Experimentally, bulk PbF2 (cubic, Fm-3m) has a band gap of 5.0 eV. PW91 predicts that a (001) slab of PbF$_{2}$ (#19) (d$_{slab}$ = 16.1 Å) has a calculated band gap E$_{g}$ of 4.05 eV.

HSE06 gives a (001)-oriented film of TiO$_{2}$ (with a thickness of about 9 Å) a calculated band gap E$_{g}$ of 4.17 eV.

r2SCAN gives Zn$_{3}$Cd$_{2}$HgS$_{6}$ (#1) a calculated band gap E$_{g}$ of 1.65 eV.

PBEsol gives a (100) slab of CoNiSi$_{4}$ (#59) (d$_{slab}$ = 7.5 Å) a calculated band gap E$_{g}$ of 0.00 eV.

PW91 gives a (110) slab of ScPdZnAl (#216) (d$_{slab}$ = 11.3 Å) a calculated band gap E$_{g}$ of 0.00 eV.

HSE06@PBE gives a nanosheet of Si$_{3}$H (#164) (2-layer stack) a calculated band gap E$_{g}$ of 1.50 eV.

HSE06@PBE gives a (11-20) slab of Li$_{2}$TaNbO$_{6}$ (#148) (d$_{slab}$ = 7.8 Å) (remark: doubtful: the cell's symmetry or starting geometry may have kept it from a lower structure) a calculated band gap E$_{g}$ of 4.60 eV.

HSE06@PBE gives a (101) slab of ordered Na$_{2}$S$_{0.5}$Se$_{0.5}$ (#123) (d$_{slab}$ = 7.7 Å) a calculated band gap E$_{g}$ of 3.09 eV.

vdW-DF-cx gives PbBrI (#160) a calculated band gap E$_{g}$ of 2.42 eV.

As measured, bulk AlCu (body-centered orthorhombic) has a band gap of 0 eV (metallic, no gap). PBEsol gives a (110) slab of AlCu (#123) (d$_{slab}$ = 6.0 Å) a calculated band gap E$_{g}$ of 0.00 eV.

r2SCAN gives the (110) surface of L10 CoNi (P4/mmm) (10.3 Å film) a calculated band gap E$_{g}$ of 0.00 eV.

As measured, bulk GeO2 (rutile, P42/mnm) has a band gap of 4.68 eV (10 K, optical absorption). LDA predicts that the (001) surface of alpha-cristobalite GeO2 (P41212) (9.0 Å film) has a calculated band gap E$_{g}$ of 2.14 eV.

LDA predicts that a (100) slab of In$_{3}$Ga$_{2}$PAs$_{4}$ (#44) (d$_{slab}$ = 8.4 Å) has a calculated band gap E$_{g}$ of 0.79 eV.

LDA predicts that a (10-10) slab of Hf$_{3}$CN$_{2}$ (#164) (d$_{slab}$ = 8.3 Å) has a calculated band gap E$_{g}$ of 0.00 eV.

optB88-vdW gives a nanosheet of MoVS$_{4}$ (#51) (3-layer stack) a calculated band gap E$_{g}$ of 0.00 eV.

PW91 gives a (110) slab of TiNbGa$_{2}$ (#47) (d$_{slab}$ = 11.4 Å) a calculated band gap E$_{g}$ of 0.00 eV.

HSE06 gives a (100)-oriented film of Al$_{3}$P$_{2}$As (thickness ≈ 8 Å, indexed as {110} in the underlying cubic cell) a calculated band gap E$_{g}$ of 2.04 eV.

PBE+D3(BJ) gives a (11-20) slab of Ge$_{3}$C (#187) (d$_{slab}$ = 3.6 Å) a calculated band gap E$_{g}$ of 0.00 eV.

HSE06@PBE predicts that InGaAlSb$_{2}$As (#5) has a calculated band gap E$_{g}$ of 0.84 eV.

optB86b-vdW predicts that the (010) surface of In3PAsSb (Cm) (6.6 Å film) has a calculated band gap E$_{g}$ of 0.45 eV.

HSE06@PBE predicts that a (100) slab of Si$_{3}$GeSn$_{2}$ (#44) (6.2 Å slab, dangling bonds saturated with H) has a calculated band gap E$_{g}$ of 1.67 eV.

HSE06 gives a (111)-oriented film of La$_{3}$In (approx. thickness 9 Å, Sn instead of the outermost In) a calculated band gap E$_{g}$ of 0.00 eV.

vdW-DF2 gives a (100) slab of matlockite-type SrFCl (#129) (d$_{slab}$ = 4.2 Å) a calculated band gap E$_{g}$ of 5.78 eV.

PBEsol+D3(BJ) predicts that the (100) surface of CdZnO2 (Pmn21) (5.1 Å film) has a calculated band gap E$_{g}$ of 1.03 eV.

PBEsol gives the (010) surface of Ga3PAs2 (Imm2) (5.9 Å film) a calculated band gap E$_{g}$ of 0.26 eV.

r2SCAN gives AuAlGa (F-43m) a calculated band gap E$_{g}$ of 0.00 eV.

r2SCAN gives NiCuAl (#44) a calculated band gap E$_{g}$ of 0.00 eV.

When InSe (R3m) is measured, the band gap is 1.25 eV (γ, single crystal, 298 K, PL peak energy, exfoliated multilayer flake about 20 nm thick, photoluminescence). HSE03 gives InSe (#160) a calculated band gap E$_{g}$ of 0.89 eV.

In the lab, Te (P3121) shows a band gap of 0.34 eV (298 K). PBE predicts that trigonal Te has a calculated band gap E$_{g}$ of 0.17 eV.

PBE0@PBE predicts that a (010) slab of Sr$_{2}$HfO$_{4}$ (#55) (d$_{slab}$ = 5.2 Å) has a calculated band gap E$_{g}$ of 4.65 eV.

PBE predicts that HgSbTe$_{2}$ (#187) has a calculated band gap E$_{g}$ of 0.00 eV.

HSE06@PBE predicts that thortveitite-type Mg$_{2}$As$_{2}$O$_{7}$ (#12) has a calculated band gap E$_{g}$ of 4.93 eV.